DFT results

cubic TaKO3 (relaxed from P4mm) was studied in HSE06+BSE, where its index of refraction n at a wavelength of 589 nm accounting for electron-hole attraction equals 2.417. In experiments on TaKO3 (Pm-3m), the refractive index is 2.24 (cubic, single crystal, at 623 nm).
Within vdW-DF3-opt2, tetragonal Ti4TaC4 (titanium tantalum carbide) (I4/m, #87) is found to have a DOS within ~0.2 eV of E_F of 0.421 states/eV per atom.
Within PBEsol+D3, rhombohedral ordered Cs0.5K0.5Br0.5I0.5 (R3m, #160) (+1% [0001] uniaxial strain) is found to have a volume per atom of 42.6 Å³/atom.
Within LDA (VWN), FeGaSi (F-43m) (on the lattice of FeGaGe) is found to have a DOS within ~0.2 eV of E_F of 0.842 states/eV per atom, an average electron speed at the Fermi level of 4.152 10⁵ m/s and a largest atomic spin magnetic moment of 0.000 Bohr magnetons.
Within GFN1-xTB (tight binding), trigonal TiGe3C4 (P3m1, #156) is found to have a bulk modulus B of 158 GPa.
tetragonal ordered HfTe0.25Se0.75 (I4mm, #107) was studied in HSE06+D3(BJ), where its theoretical bandgap equals 0.00 eV.
Within HSEsol, orthorhombic AgNbSe3 (silver niobium selenide) (Cmcm, #63) is found to have a volume per atom of 20.6 Å³/atom.
Within r²SCAN, tetragonal ordered Sc0.75In0.25N (I4/mmm, #139) (at 1.5 gigapascals) is found to have a lowest optical phonon frequency at Γ (imaginary shown as negative) of 176.7 1/cm, an orientation-averaged phonon thermal conductivity at 300 K of 19.49 W/mK, a κ_lat ⊥ c at 300 K of 20.48 W/mK, a κ_ph ∥ c at 300 K of 17.53 W/mK and a lattice thermal conductivity (κ_xx + κ_yy + κ_zz)/3 at 300 K with one isotope per element of 19.52 W/mK.
tetragonal SrClI (P4/nmm, #129) was studied in GGA-PBEsol, where its theoretical minimum direct energy gap equals 3.764 eV.
Within GGA-PBEsol, orthorhombic GaInNSb (Pmn2_1, #31) is found to have a Debye temperature Θ_D from the average sound velocity of 267.1 K.
Within r²SCAN, cubic intermetallic TaMn4Ru (F-43m, #216) is found to have a DOS within ~0.2 eV of E_F of 0.875 states/eV per atom.
hexagonal intermetallic HfAuAl (P6_3/mmc, #194) was studied in DFT-LDA, where its DOS within ~0.2 eV of E_F equals 0.756 states/eV per atom.
Within GGA-PBEsol, orthorhombic NbTa2AsP2 (Amm2, #38) is found to have a DOS within ~0.2 eV of E_F of 0.165 states/eV per atom, a modulus of rigidity (Hill average) of 124.5 GPa, a VRH-averaged elastic modulus E of 309.5 GPa, a Drude plasma energy ħω_p averaged over directions of 2.010 eV, a direction-averaged ρλ of 52.65 10⁻¹⁶ Ω m² and a Poisson's ratio (Hill) of 0.243.
monoclinic Ca3Ga2P4 (calcium gallium phosphide) (C2/c, #15) was studied in r2SCAN0, where its volume per atom equals 22.2 Å³/atom.
tetragonal intermetallic ZrPd8 (I4/mmm, #139) was studied in AM05 (remark: doubtful: it includes the strain energy of another functional's geometry), where its E_form equals -0.42 eV per atom.
Within HSE, Y2C electride (R-3m, #166) is found to have a volume per atom of 23.1 Å³/atom. When Y2C (R-3m) is measured, the volume is 22.71 Å³/atom (diffraction).
Within rMS-RPBEl, trigonal ordered ScCuGe0.5Sn0.5 (P3m1, #156) is found to have a volume per atom of 17.9 Å³/atom.
hexagonal Zr3N (zirconium nitride) (P6_322, #182) was studied in r²SCAN, where its DOS within ~0.2 eV of E_F equals 0.525 states/eV per atom.
Within HSE, tetragonal InCuSiTe4 (I-4, #82) is found to have a theoretical bandgap of 1.89 eV.
trigonal Zr2HfSiC4 (P3m1, #156) was studied in HSE, where its theoretical minimum direct energy gap equals 1.696 eV.
Within WC, rhombohedral ScAuO2 (scandium gold oxide) (R-3m, #166) ((0001)-plane biaxial strain: +3%) is found to have a theoretical minimum direct energy gap of 1.955 eV.
Within HSE, orthorhombic ordered Cs0.5Rb0.5NaZr0.5Ti0.5O3 (Amm2, #38) is found to have an electron effective mass of 0.84 m0.
cubic intermetallic V2MoRu (Fm-3m, #225) was studied in PET-OMAD-S (machine-learned potential), where its bulk modulus B equals 239 GPa.
Within r²SCAN, monoclinic ordered Cd0.2Mg0.4Zn0.4S0.4Te0.6 (Cm, #8) is found to have a Γ-point frequency of the computational cell's topmost phonon branch of 345.4 1/cm and an energy of mixing ΔE_mix (reference states: CdZn4S2Te3 and CdMg4S2Te3, both in space group Cm) of 27.19 meV/atom.